(1 0 0) CdHgZnTe₃ surface in Imm2, 9.0 Å film | HSE06@PBE | computed energy band gap: 1.77 eV
ScGaN₂ in Pmmn | HSE06 | computed energy band gap: 2.74 eV
AlIn2Ga3N6 in Cm | PBE0@PBE | computed energy band gap: 2.70 eV
Mg2SnSiN4 in Pc | r²SCAN | computed energy band gap: 2.83 eV
(1 1 0) W₄Ag surface in I4/mmm, 6.8 Å film | LDA | computed energy band gap: 0.00 eV
(0 0 1) orthorhombic cobalt monophosphide surface, 13.7 Å film | GGA-PBE | computed energy band gap: 0.00 eV
4H-SnS2 in P63mc, sheet, 3 layers | HSE06@PBE | computed energy band gap: 2.11 eV [observed: bulk SnS2 (4-layer polytype, P63mc): band gap 2.22 eV (optical absorption)]
Pb5SSe2Te2 in R3m, (11-20) surface, 6.6 Å film | GGA-PBEsol | computed energy band gap: 0.51 eV
(112̄0) ε-Hf₃N₂ surface, 6.4 Å film | GGA-PBEsol | computed energy band gap: 0.00 eV
FeSbAs in Pmn21, (100) surface, 7.6 Å film | GGA-PBE (remark: doubtful) | computed energy band gap: 0.00 eV
(0 0 1) alpha-NaHg surface, 5.4 Å film | r²SCAN | computed energy band gap: 0.00 eV
zinc(II) oxide (ZnO), (101̄0) facet, 5.6 Å film | HSE06@PBE | computed energy band gap: 3.00 eV [observed: bulk ZnO (P63mc): band gap 3.37 eV (powder, 10 K, photoluminescence)]